First-principles data

Mg2MoO4 (C2/c) / GW (G0W0@HSE06) / computed band gap 2.69 eV
yttrium scandium nitride YSc4N5 (I4/m) / HSE / computed band gap 0.99 eV
sulfur (S) (P21/c) / revM06 / computed band gap 4.96 eV; vs experiment: S (orthorhombic, Fddd): band gap 2.6 eV
indium gallium aluminum arsenide InGa3Al3As7 (R3m) / RS-DDH+SOC / computed band gap 0.91 eV
cubic BaZrO3 (Pm-3m), -3% biaxial strain in the (110) plane / TM / computed band gap 3.11 eV; vs experiment: unstrained BaZrO3 (cubic perovskite, Pm-3m): band gap 4.76 eV (UV-visible transmittance)
TiCr3C2N2 (C2/m) / HSE / computed band gap 0.00 eV
FeCoPt2Ni2 intermetallic (P-6m2), 2 GPa / MS-PBEl / computed band gap 0.00 eV
AlB2-type chromium diboride, (0001) biaxial strain, ε = +2% / HSEsol / computed band gap 0.00 eV; vs experiment: unstrained CrB2 (P6/mmm): band gap 0 eV (a metal, no gap)
Mn4Ni5 (I4/mmm) / HSE (remark: not the ground state) / computed band gap 0.00 eV
C22H12S2 (P21), shear strain of +4.5% between the [010] and [100] directions / evGW0@r2SCAN (remark: doubtful: the cells may differ in a second way, such as a distortion that only some of them made, so their differences needn't come from the stated change) / computed band gap 3.00 eV
In2AlP2As (Cm) / optB88-vdW / computed band gap 0.80 eV
NbS3Se3Sn2 (R3) / HSE06+D3(BJ) / computed band gap 0.00 eV
BaMg2LaFe intermetallic (P4/mmm), (001) biaxial strain, ε = -2% / LAK / computed band gap 0.00 eV
sodium mercury manganese chloride Na2HgMnCl6 (R3), NSP calculation / SCAN / computed band gap 0.00 eV
Hf2ReS3Se3 (Cm) / HSEsol / computed band gap 0.00 eV
RuNi2Al3 (P4/mmm) / HSE / computed band gap 0.00 eV